First-principles data

Sr3Co2MoO9 (space group P63/mmc) by PBE+U → formation energy -2.4 eV/atom
WRh₃ (space group P6₃/mmc) by DFT-r2SCAN (remark: doubtful: it includes the strain energy of another functional's geometry) → formation energy -0.3 eV/atom
Rb₄RuS₄ (space group P4̄3m) by DFT-PBEsol → formation energy -0.7 eV/atom
Ni4N (space group P-43m) by SCAN (remark: doubtful: it includes the strain energy of another functional's geometry) → formation energy 0.2 eV/atom
Ru₂MoCN₂ (space group P3m1) by PET-MAD-S 1.6 (machine-learned potential) → formation energy 0.3 eV/atom
Ag₂In (space group P6₃/mmc) by optB88-vdW → formation energy 0.0 eV/atom
Mg₂GeO₂Te₂ (space group Cm) by MACE-MPA-0 (machine-learned potential) → formation energy -1.3 eV/atom
NiPt (space group P6̄m2) by DFT (LDA) → formation energy 0.0 eV/atom [measured: NiPt (P4/mmm): formation enthalpy = -19 kJ/mol (298 K, calorimetry)]
Al₂NI (space group P6̄m2) by SCAN (remark: doubtful: it includes the strain energy of another functional's geometry) → formation energy -0.3 eV/atom
ordered YGa₀.₅Al₀.₅N₂ (space group P3m1) by SevenNet-l3i5 (machine-learned potential) → formation energy -1.0 eV/atom
Li₃PS₂Se₂ (space group P4̄2m), ordered Cmm2 structure with 57% unlike-atom pairs by r2SCAN+SOC (remark: doubtful: it includes the strain energy of another functional's geometry) → formation energy -1.0 eV/atom
ordered W₀.₅Mo₀.₅SiC₂ (space group P3m1), ordered P3m1 structure with 30% unlike-atom pairs by SevenNet-l3i5 (machine-learned potential) → formation energy 0.2 eV/atom